First-principles data

compound & space group & case & functional & remark & result & experiment \\
\hline
W5Si3 & C2/c & Bi substituting for W (15-fold site), 1 in 20 & r2SCAN+SOC & - & DOS within ~0.4 eV of E$_F$ 0.531 states/eV per atom & - \\
zirconium iron silicide Zr$_3$FeSi$_3$ & C2/m & manganese on the iron site, substitution level 1/6 & HSE06 & - & DOS within ~0.4 eV of E$_F$ 0.308 states/eV per atom & - \\
cubic zirconium(III) nitride & - & vanadium on the zirconium site, 12.5% V doping & PBEsol & - & DOS within ~0.4 eV of E$_F$ 0.337 states/eV per atom; electron spin polarization in an energy window around E$_F$ 1.79 %; total spin moment m$_s$ of the cell 1.206 μB; largest local spin magnetic moment μ$_{spin}$ 1.135 μB & - \\
Pd3B2 & R-3c & - & MS-B86bl & - & DOS within ~0.4 eV of E$_F$ 0.159 states/eV per atom & - \\
intermetallic FeIr$_3$ & Pm$\bar{3}$m & bismuth on the iron site, substitution level 1/8 & r2SCAN & - & DOS within ~0.4 eV of E$_F$ 0.893 states/eV per atom; electron spin polarization in an energy window around E$_F$ 23.20 %; total spin moment m$_s$ of the cell 25.89 μB; largest local spin magnetic moment μ$_{spin}$ 3.316 μB & - \\
fcc iridium & - & substitutional hafnium impurity, substitution level 1/27 & r2SCAN & - & DOS within ~0.4 eV of E$_F$ 0.856 states/eV per atom & - \\
intermetallic Ir$_2$Rh$_3$ & P$\bar{1}$ & - & r2SCAN+SOC & - & DOS within ~0.4 eV of E$_F$ 1.107 states/eV per atom & - \\
Ru6NiCu2Al5 & P4mm & - & r2SCAN & - & DOS within ~0.4 eV of E$_F$ 0.883 states/eV per atom & - \\
manganese aluminium boride MAB phase & - & - & HSE06 & - & DOS within ~0.4 eV of E$_F$ 0.124 states/eV per atom; electron spin polarization in an energy window around E$_F$ 68.81 %; largest local spin magnetic moment μ$_{spin}$ 0.621 μB & ordered moment = 0.71 μB (for Mn, 1.6 K, neutron powder diffraction) \\
ordered NbWS$_{3.5}$Se$_{0.5}$ & P3m1 & antimony on the sulfur site (site 7 of 7), 14.3% Sb doping & WC & - & DOS within ~0.4 eV of E$_F$ 0.322 states/eV per atom & - \\
vanadium niobium molybdenum telluride V$_2$NbMoTe$_8$ & Pmm2 & neutral vanadium vacancy (site 2 of 2), 24-site supercell & r2SCAN+rVV10 & - & DOS within ~0.4 eV of E$_F$ 0.545 states/eV per atom; electron spin polarization in an energy window around E$_F$ 25.75 %; largest local spin magnetic moment μ$_{spin}$ 1.093 μB & - \\
intermetallic ScAuGa & P$\bar{6}$m2 & neutral gold on the gallium site, 36-site supercell & mBEEF & doubtful & DOS within ~0.4 eV of E$_F$ 0.430 states/eV per atom & - \\